Computed values

| compound | symmetry | functional | remark | result | experiment |
|---|---|---|---|---|---|
| cubic TaBiBa2O6 | - | DFT-PBEsol | - | D_calc 7.988 g/cm3; avg. NN distance r_NN 2.229 Å; cell length a 8.584 Å; smallest separation between any bismuth atom and another atom 2.306 Å | - |
| HgMn2MgSTe3 | Pm | DFT-r2SCAN | not the ground state | D_calc 5.072 g/cm3; avg. NN distance r_NN 2.602 Å; cell length a 7.608 Å; b lattice parameter 4.466 Å; c 7.626 Å; ∠(a, c) of the conventional cell 108.7 degrees | - |
| AgHgInTe3 | Cm | DFT-r2SCAN | - | D_calc 6.449 g/cm3; avg. NN distance r_NN 2.787 Å; cell length a 15.26 Å; b lattice parameter 4.604 Å; c 6.538 Å; ∠(a, c) of the conventional cell 115.4 degrees | - |
| CeCo2Si2 | I4/mmm | DFT-PBEsol | - | D_calc 7.121 g/cm3; avg. NN distance r_NN 2.417 Å; cell length a 3.885 Å; c 9.705 Å; average distance from the Co site to its 4 nearest neighbors 2.266 Å | a = 3.96, c = 9.78 Å (diffraction) |
| LaGeNO2 | Pmma | DFT-r2SCAN | - | D_calc 7.451 g/cm3; avg. NN distance r_NN 2.054 Å; cell length a 5.486 Å; b lattice parameter 3.815 Å; c 5.486 Å; average distance from the Ge site to its 6 nearest neighbors 1.935 Å | - |
| C4H6O2Te2 | P-1 | r2SCAN+D3(BJ) | - | D_calc 3.088 g/cm3; avg. NN distance r_NN 1.256 Å; cell length a 5.901 Å; b lattice parameter 6.112 Å; c 10.72 Å; mean distance between the Te site and its first-shell neighbors 2.182 Å | - |
| Co7Mn | Im-3m | DFT-PBEsol | - | D_calc 8.994 g/cm3; avg. NN distance r_NN 2.411 Å; cell length a 5.568 Å; average distance from the Co site to its 8 nearest neighbors 2.411 Å | - |
| InRu5Hf4 | P4/mmm | DFT-r2SCAN | - | D_calc 13.21 g/cm3; avg. NN distance r_NN 2.763 Å; cell length a 3.233 Å; c 16.05 Å; average distance from the In site to its 14 nearest neighbors 2.985 Å | - |